formula, space group, case, functional, calculated Eg (direct) [eV], lab value
AlN, Fm-3m, "(110) surface, 10.0 Å film", hybrid DFT (HSE06), 2.333, "AlN (F-43m): smallest direct gap = 5.93 eV (film, spectroscopic ellipsometry)"
AgLiCl2, R-3m, "(10-10) surface, 6.5 Å film", DFT (PBEsol), 1.285, -